Calculated properties

Within DFT-PBEsol, a two-dimensional (2D) nanosheet of boron nitride is found to have an EA of 1.24 eV.
P-site Si (Si<sub>P</sub>) (next to 3 Ga and 1 In) in InGaPAs (space group Cm) (substituted fraction x = 1/8) was studied in DFT-PBE (remark: doubtful), where its net μ<sub>spin</sub> per cell equals 0.001 μ_B and its highest spin magnetic moment among all atomic sites equals 0.000 μ_B.
A neutral vacant Se site (Va<sub>Se</sub>) (3-fold site) in a sheet of antimony selenide (35-atom supercell) was studied in DFT-PBEsol, where its thickness d from the bottommost to the topmost atom equals 6.798 Å, its mean radial shift ⟨Δr⟩ of the defect's first neighbours (negative if inward) equals -0.090 Å and its largest displacement magnitude among host-lattice atoms equals 0.122 Å.
Within DFT (LDA), the (100) facet of TiVO<sub>4</sub> (space group Cmmm) (film thickness 12.8 Å) (remark: doubtful) is found to have a spin polarisation in the vicinity of the Fermi level of 58.69 %.
Within DFT (LDA), ZnAl<sub>4</sub>HfN<sub>6</sub> (space group Cm) is found to have a theoretical largest spacing between adjacent energy levels near the Fermi level of 3.338 eV and a theoretical energy gap between occupied and unoccupied states of 3.338 eV.
A neutral Zr vacancy (site 2 of 2) in Zr2GeSiO8 (space group I-4) (24-atom cell) was studied in DFT-PBE, where its net μ<sub>spin</sub> per cell equals 4 μ_B and its highest spin magnetic moment among all atomic sites equals 0.593 μ_B.
Within DFT-PBE, the (11-20) facet of 3R-LaCuO<sub>2</sub> (film thickness 7.7 Å) is found to have an ionization potential of 3.67 eV.
PtCuSn2 (space group P-3m1) was studied in DFT-PBEsol, where its volume equals 19.2 Å3/atom.
Within DFT-HSE06, the (110) facet of β-lutetium pyrosilicate (film thickness 10.6 Å) is found to have a theoretical lowest direct band-gap energy E<sub>dir</sub> of 5.770 eV. In the lab, bulk Lu2Si2O7 (C2/m) shows an optical gap of 7.15 eV (10 K, exciton peak in synchrotron VUV luminescence excitation).
Within DFT-PBE, PZT 50/50 (space group I4mm) is found to have a theoretical largest spacing between adjacent energy levels near the Fermi level of 2.283 eV and a theoretical energy gap between occupied and unoccupied states of 2.283 eV.
The (110) facet of rock-salt hafnium carbide (film thickness 4.9 Å) was studied in LDA (VWN), where its theoretical band gap equals 0.00 eV.
The (100) facet of NbWMoSi<sub>6</sub> (space group Fmm2) (film thickness 9.1 Å) was studied in DFT-PBEsol, where its average DOS within approximately ±0.2 eV of the Fermi level equals 0.576 states/eV per atom.
A neutral Mg-on-Ge antisite (Mg<sub>Ge</sub>) in Mg<sub>2</sub>GeSiO<sub>6</sub> (space group R3) (40-atom cell, chemical potentials of the pure elements) was studied in revPBE (remark: doubtful: it includes the strain energy of another functional's geometry), where its E<sub>f</sub> equals 2.08 eV.
Within DFT-PBE, the (100) facet of hafnium titanate (space group P-42<sub>1</sub>m) (film thickness 4.8 Å) is found to have an average distance from each atom to its closest neighbor of 1.866 Å, a film thickness (nucleus to nucleus) of 4.299 Å and a minimum atomic pair distance r<sub>min</sub> of 1.827 Å.
SnGe<sub>2</sub>SSe<sub>2</sub> (space group P3m1) was studied in DFT-PBEsol, where its lowest optical-branch frequency at the BZ center (negative for an imaginary mode) equals 62.80 cm-1.
Within PET-MAD-S 1.6 (machine-learned potential), Ga-site Al (Al<sub>Ga</sub>) in Sc<sub>2</sub>InGaO<sub>6</sub> (space group R3) (substituted fraction x = 1/4) is found to have an energy of substitution of -2.85 eV.
Within DFT-PBEsol, P substituting for Se in wurtzite CdSe (space group P63mc) (1 in 18) is found to have a cell parameter a of 4.293 Å, a c lattice constant of 7.024 Å, a ⟨d<sub>NN</sub>⟩ (dopant site, 4-fold coordination) of 2.484 Å and a relative change in volume per atom of -0.807 %.
A neutral vacant Ga site (Va<sub>Ga</sub>) (site 2 of 2) in Sc<sub>3</sub>InGa<sub>2</sub>N<sub>6</sub> (space group Cm) (24-atom cell, chemical potentials of the pure elements) was studied in DFT-PBEsol, where its E<sub>f</sub> equals 5.92 eV.
Hf<sub>2</sub>S<sub>2</sub>SeTe (space group Pm) was studied in PBE+D3(BJ), where its cell parameter a equals 6.251 Å, its b-axis length equals 3.578 Å and its c lattice constant equals 12.95 Å.
Within DFT-r2SCAN, PtNiGe (space group Pmmn) is found to have a formation enthalpy of -0.25 eV atom⁻¹.
The (100) surface of BaCdPF (space group P4/nmm) (10.9 Å film) was studied in DFT-r2SCAN, where its γ<sub>surf</sub> equals 0.74 J/m^2.
Sb substituting for Si in Sn3SiGe4 (space group P3m1) (1 in 4) was studied in DFT-PBEsol (remark: doubtful), where its net μ<sub>spin</sub> per cell equals 0.134 μ_B and its highest spin magnetic moment among all atomic sites equals 0.006 μ_B.
The (110) facet of lead chloride (space group Fm-3m) (film thickness 9.8 Å) was studied in DFT-PBEsol, where its ionization potential equals 6.72 eV.
Within DFT-PBEsol, marcasite ruthenium diphosphide is found to have a theoretical band gap of 0.47 eV. Experimentally, it has an optical gap of 0.8 eV (298 K).